Simulation summary

bismuth orthosilicate (Bi₄Si₃O₁₂) (space group P-43m) / PBE / average volume per atom: 28.4 A^3/atom; vs measured: Bi4Si3O12 (I-43d): volume 14.32 Å³/atom (diffraction)
Ca2CdP2 (space group Cmc21) / an optimally tuned hybrid (PBE-based, with a spin-orbit correction) / computed smallest vertical gap minus fundamental gap at the optimally tuned hybrid level: 0.00 eV